Calculated properties

According to r2SCAN meta-GGA, a (11-20)-oriented surface of Al1 Ga1 N3 Sc1 (space group No. 156) (film thickness 9.7 Å) has an ionization potential of 4.67 eV.
At the DFT (PBEsol) level, Li3Au (space group Fm-3m) shows a lattice constant a of 6.256 Å, a density of 5.909 g/cm³, a mean distance to the nearest neighbour of 2.709 Å and a shortest distance between two atoms of 2.709 Å. Measurements on it find a = 6.302 Å (diffraction).
According to r2SCAN+D3(BJ), Al2 Ga1 Se5 Te1 Tl3 (space group No. 8) has a mean electron mass of 0.14 electron masses.
At the DFT (PBE) level, a neutral N vacancy (site 2 of 3) in Sc6In2GaN9 (space group P-31m) (36-atom cell) shows a mean outward shift of the defect site's first shell of neighbours of 0.104 Å and a largest shift of a host atom of 0.110 Å.